When PtAgCu2 (space group P2/m, #10) (ε_biax = +1% in the (001) plane) is calculated with SevenNet-0 (machine-learned potential), the energy relative to the unstrained cell is 2.298 meV/atom and the mean in-plane stress, positive in tension is 2.466 GPa.
We ran WC on beta-Ge3N4 (space group P63/m, #176) (ε_biax = +2% in the (0001) plane) and found that its calculated smallest direct gap is 1.271 eV.
When NiCuAl2 (space group P4/mmm, #123) (ε_biax = +3.6% in the (001) plane) is calculated with PBEsol (remark: doubtful), the strain normal to the (001) plane is -4.586 %.
As measured, unstrained In0.5Ga0.5P (alloy, F-43m) has a band gap of 1.9 eV (295 K). When ordered In0.5Ga0.5P (space group P-4m2, #115) (at the lattice parameters of InGaAs2) is calculated with WC, the calculated smallest direct gap is 0.198 eV.
When TaWCSi (space group C2/m, #12) (ε_biax = +1.2% in the (001) plane) is calculated with PBE, the density of states within about 0.2 eV of the Fermi level is 0.412 states/eV per atom.
We ran PBEsol on GeTi3O8 (space group C2, #5) and found that its formation energy is -2.7 eV/atom.
When Cu2Bi2SbNCl2 (space group R3m, #160) (at p = 1.5 GPa) is calculated with LDA, the volume is 19 Å³/atom.
We ran PBEsol on ordered Ge0.2Si0.8C (space group P3m1, #156) (ε_biax = +0.5% in the (0001) plane) and found that its hole mass (harmonic mean over directions) is 0.565 m_e, its energy relative to the unstrained cell is 0.992 meV/atom and its mean in-plane stress, positive in tension is 2.926 GPa.